First-principles data

formula  space group  system  method  V/N [Å³/atom]  measured
TiNiAl2  I4/mmm, no. 139  uniaxial strain ε = +4.5% along [001]  MACE-MPA-0 (machine-learned potential)  13.9  -
rock-salt hafnium(III) nitride  -  -  PBE+rVV10L  11.6  volume = 11.53 Å³/atom (diffraction)
Sc2RuFeO6  Pmm2, no. 25  -  GGA-PBEsol  12.1  -
CuAu-ordered Ga2PAs  P-4m2  +0.8% biaxial strain in the (001) plane  GGA-PBE  22.4  -